N1 Sn2 Ti6 (P3̄m1, trigonal) / r²SCAN, for the best-conducting or the mean polarisation (remark: above a zero of ε1 at 0.19 eV that is too damped to count) / energy of the lowest plasmon for the best-conducting or the mean polarisation: 16.77 eV
BaCeO3 (Pnma) / HSE / computed band gap: 4.18 eV; vs experimental value: band gap 4.1 eV (optical absorption)
Ca1 Ga4 Pt1 (Cmcm, orthorhombic) / G₀W₀@r²SCAN / lifetime of electrons at 2 eV by G0W0: 14.0 fs / inelastic mean free path of electrons at 2 eV by G0W0: 8.9 nm / inelastic mean free path of electrons at 5 eV by G0W0: 1.3 nm / lifetime of holes at 2 eV by G0W0: 8.1 fs / inelastic mean free path of holes at 2 eV by G0W0: 4.4 nm
Al3 Mg1 Na1 (I4̄m2, tetragonal), (001)-oriented surface / r²SCAN / surface energy: 0.49 J/m2
Cs1 Nd1 Te3 Zn1 (Cmcm, orthorhombic) / HSE (remark: 4f levels left out) / computed least direct gap: 2.05 eV
In3 S4 (Fd3̄m, cubic) / linear response in r²SCAN / electron-phonon coupling λ in r2SCAN, with any correction for spin-orbit coupling: 1.47
Cl1 Ge2 La3 (C2/m, monoclinic) / r²SCAN / computed band gap: 0.00 eV
O4 Sb1 V1 (Pbcn, orthorhombic), (010)-oriented surface / r²SCAN+rVV10 (remark: perhaps lowered by a distortion) / surface energy: 0.31 J/m2